Computed values

Formula & Symmetry & Method & c$_{33}$ [GPa] & c$_{44}$ [GPa] & c$_{66}$ [GPa] & observed \\
\hline
CuSe$_3$Br & Pmna & r²SCAN & 47.8 & 14.0 & 6.5 & - \\
Mg$_3$Al$_2$Si$_3$O$_{12}$ garnet & - & r²SCAN & 302 & 93.0 & 93.0 & C44 91.6 GPa (garnet, Brillouin scattering) \\